First-principles data

Within r²SCAN, Mg2TaN3 [C2/m] is found to have a cell volume per atom of 10.4 Å^3/atom.
LiNbO<sub>2</sub> (lithium niobium oxide) [P6<sub>3</sub>/mmc] was studied in PET-OMat-S (machine-learned potential), where its cell volume per atom equals 9.9 Å^3/atom. Experiment gives it a volume of 9.66 Å³/atom (diffraction).
Within HSE, Zr<sub>2</sub>Si<sub>2</sub>TeSe [P4mm] is found to have a cell volume per atom of 20.3 Å^3/atom.
the La-Ni-Al compound LaNiAl<sub>3</sub> [I4mm] was studied in BLYP, where its cell volume per atom equals 20.5 Å^3/atom.
Within PET-OMAD-S (machine-learned potential), CdZnSe<sub>2</sub> (cadmium zinc selenide) [Pmc2<sub>1</sub>] is found to have a cell volume per atom of 25.1 Å^3/atom.
the Sc-Rh-Pt-Au compound ScRhPtAu [Pmmm] was studied in HISS, where its cell volume per atom equals 15.8 Å^3/atom.
CsVCl<sub>6</sub> (cesium vanadium chloride) [C2/m] was studied in HSE, where its cell volume per atom equals 33.4 Å^3/atom.
Within MS-PBEl, InGa5P6 [R3] is found to have a cell volume per atom of 21.5 Å^3/atom.
W<sub>3</sub>Mo<sub>2</sub>C<sub>5</sub> (tungsten molybdenum carbide) [P-6m2] was studied in r²SCAN-L, where its cell volume per atom equals 10.5 Å^3/atom.
In2Al [P4/mmm] was studied in r²SCAN, where its cell volume per atom equals 23.9 Å^3/atom.
Sr2Bi2O7 [Imma] (+0.5% biaxial strain in the (010) plane) was studied in GGA-PBEsol, where its cell volume per atom equals 15.2 Å^3/atom.
Within PET-OMAD-S (machine-learned potential), Ta2CuCS2 [P3m1] is found to have a cell volume per atom of 14.3 Å^3/atom.
InNbO<sub>4</sub> (indium niobium oxide) [C2/m] was studied in GGA-PBEsol, where its cell volume per atom equals 14.2 Å^3/atom. Measurements on InNbO4 (P2/c) find a volume of 11.96 Å³/atom (diffraction).
Within r²SCAN, the La-Al-Ga compound La<sub>4</sub>AlGa<sub>3</sub> [Cm] (biaxial ε<sub>∥</sub> = +1%, (001) plane) is found to have a cell volume per atom of 28.8 Å^3/atom.
ScAl2F9 [P-3m1] was studied in r²SCAN, where its cell volume per atom equals 13.1 Å^3/atom.
Within r²SCAN+SOC, the Cu-Ir-Ag compound Cu<sub>2</sub>IrAg [P4/mmm] is found to have a cell volume per atom of 13.5 Å^3/atom.
Within SevenNet-0 (machine-learned potential), ScZn4Al [F-43m] is found to have a cell volume per atom of 16.1 Å^3/atom.
Within r²SCAN-L, YMoN<sub>3</sub> (yttrium molybdenum nitride) [Pmc2<sub>1</sub>] is found to have a cell volume per atom of 13.0 Å^3/atom.
Within GGA-PBEsol, In2SbAs [P3m1] is found to have a cell volume per atom of 31.3 Å^3/atom.
CaMg<sub>2</sub>Se<sub>3</sub> (calcium magnesium selenide) [Immm] was studied in r²SCAN, where its cell volume per atom equals 22.4 Å^3/atom.
Within HSE, C<sub>3</sub>Si<sub>7</sub> [R3m] (remark: doubtful: this method may have relaxed the cell to another structure than the given one) is found to have a cell volume per atom of 14.2 Å^3/atom.
CdSn<sub>2</sub>I<sub>6</sub> (cadmium tin iodide) [C2/m] (+1% uniaxial deformation along [100]) was studied in rVV10, where its cell volume per atom equals 40.1 Å^3/atom.
Within DFT-LDA, the Ag-Cu-Zn compound AgCuZn<sub>4</sub> [C2/m] is found to have a cell volume per atom of 12.9 Å^3/atom.
Within HISS, the Ti-Ta-Cu compound TiTaCu<sub>4</sub> [Immm] is found to have a cell volume per atom of 13.3 Å^3/atom.
the Ti-Cu-Ag-Al compound Ti<sub>4</sub>CuAgAl<sub>6</sub> [C2/m] was studied in EAM (force field) (remark: doubtful: it relaxed to a cell whose proportions differ from the given one's by over 8%), where its cell volume per atom equals 16.9 Å^3/atom.
SiGe<sub>3</sub>O<sub>8</sub> [P2] was studied in r²SCAN, where its cell volume per atom equals 8.7 Å^3/atom.
Within r²SCAN+rVV10, OsTlOCl<sub>4</sub> [C2/m] (biaxial ε<sub>∥</sub> = +1%, (100) plane) is found to have a cell volume per atom of 21.7 Å^3/atom.
BaSrAu<sub>2</sub>Si<sub>4</sub>P<sub>6</sub> [Pm] was studied in MS0, where its cell volume per atom equals 23.1 Å^3/atom.
Y<sub>2</sub>In<sub>2</sub>BN<sub>5</sub> [R-3m] was studied in PET-OMAD-S (machine-learned potential), where its cell volume per atom equals 11.7 Å^3/atom.
Cs<sub>2</sub>CdSnCl<sub>6</sub> (cesium cadmium tin chloride) [Fm-3m] was studied in PET-OMat-S (machine-learned potential), where its cell volume per atom equals 32.9 Å^3/atom.
Within PET-OMat-S+D3(BJ) (machine-learned potential), SnAsSe [Pnna] is found to have a cell volume per atom of 28.2 Å^3/atom.
CsBiSeS [Cm] was studied in r²SCAN, where its cell volume per atom equals 32.6 Å^3/atom.